| formula | symmetry | case | method | result | measured |
|---|---|---|---|---|---|
| LaOI | P4/nmm | - | HSE06+D3 | theoretical least direct gap 4.41 eV; density 6.33 g/cm³; energy above competing phases -182 meV/atom | optical gap = 4.82 eV (powder, diffuse reflectance edge) |
| lithium protactinium fluoride (LiPaF6) | Fm-3m | - | r²SCAN | volume 17 Å³/atom | - |
| rubidium antimonide (Rb3Sb2) | P4/mbm | - | the learned potential PET-OMATPES | height above the crystal of the lowest other structure found, in a learned potential at its own relaxed structures -29 meV per atom | - |
| uranium platinum germanide (UPtGe) | Imm2 | - | r²SCAN | energy given off in reacting with ice 1.96 eV per molecule | - |
| AlO(OH) | P2_12_12_1 | - | r²SCAN | energy of formation -2.5 eV/atom | AlO(OH) (boehmite, Cmcm): formation enthalpy = -993.05 kJ/mol (298.15 K) |
| cesium bismuth tantalum oxide (CsBiTa2O7) | Pmm2 | - | r²SCAN | density 7.71 g/cm³; cohesive energy 6.12 eV/atom | - |
| manganese fluoride (MnF2) | Fm-3m | - | HSE06 | narrowing of the HSE06 gap on aligning the spins 0.69 eV; HSE06 gap with parallel spins 4.62 eV | - |
| rubidium gold chloride (RbAuCl3) | I4/mmm | gap: HSE06, wavelength: 589, thickness: 500 | r2SCAN+rVV10 | theoretical Kane energy of the transition across the least direct gap 3.17 eV | - |
| tin vanadium tungsten oxide (Sn2VWO6) | P1 | - | r2SCAN+rVV10 | energy of formation -2.0 eV/atom | - |
| LiSi4C2N3 | C222_1 | - | TASK | theoretical band gap 2.5 eV | - |
| sodium bismuth fluoride (NaBiF6) | Fm-3m | - | r²SCAN | volume 19 Å³/atom | NaBiF6 (R-3): volume = 16.36 Å³/atom (diffraction) |
| lutetium cobalt hafnium oxide (Lu2CoHfO6) | P2_1/c | - | r2SCAN+U | net moment 0.0 μB/atom | - |
| scandium tantalum nitride (Sc4Ta3N5) | P-3m1 | - | GGA-PBEsol | spin polarisation of the current, negative for the minority spin 0.0 % | - |
| Sc2Ni3GeSi4 | Ibam | - | r²SCAN | net moment 0.0 μB/atom | - |
| cesium thallium fluoride (CsTlF4) | I4/mcm | - | HSE06 | theoretical band gap 4.1 eV | - |
| cesium silver fluoride (CsAgF5) | P2_1 | - | r²SCAN | largest atomic moment 0.37 μB; magnetisation 0.00 T | - |
| Cr4Sb3AsO16 | Fmmm | - | r2SCAN+U | energy of formation -1.9 eV/atom | - |
| gallium chromium vanadium oxide (GaCrV2O6) | R3 | - | r2SCAN+U | largest atomic moment 2.36 μB; magnetisation 0.12 T; lead of parallel spins over the best other order -17 meV per magnetic atom | - |
| orthorhombic LaFeO3 | Pnma | - | GGA-PBE | theoretical least direct gap 0.70 eV | - |
| SrFe(SO4)2 | C2/m | - | PBEsol+U+V | d share of the valence-band top by PBEsol+U+V 9 %; mean U by linear response 8.06 eV; mean V to the ligands by linear response 1.29 eV | - |
| MgGeO3 ilmenite | - | - | r²SCAN | volume 10 Å³/atom | volume = 9.67 Å³/atom (diffraction) |
| Pd2CuZn | Fm-3m | no spin | r²SCAN | shear modulus 62 GPa; Young's modulus 165 GPa | - |
| YNiTeO6 | P-31c | - | r²SCAN | volume 12 Å³/atom | - |
| POBrCl2 | Pnma | - | r2SCAN+rVV10 | density 2.68 g/cm³; energy above competing phases 0 meV/atom; cohesive energy 3.24 eV/atom | - |
| Ba2HfSiO6 | Fm-3m | - | PBE0 | energy of formation -3.1 eV/atom | - |
| U5O13 | Pbam | - | r2SCAN+U | volume 15 Å³/atom | - |
| scandium tantalum nitride (ScTa4N5) | I4/m | - | r²SCAN | volume 11 Å³/atom | - |
| α-NaVO3 | C2/c | - | r²SCAN | bulk modulus 37 GPa | - |
| Ca2(OH)4·3H2O | C2 | compare: mixture | LDA | theoretical band gap in LDA 5.04 eV | - |
| RhAl intermetallic | P2_13 | - | r²SCAN | net moment 0.0 μB/atom | - |
| Cs3SbO4 | P-43m | - | the RPA on the volume (on PBEsol's orbitals) | volume by the RPA 27.63 Å³ per atom | - |
| potassium lithium beryllium phosphide (KLi2Be3P3) | P6_3/mmc | - | r2SCAN+rVV10 | energy of formation -0.6 eV/atom | - |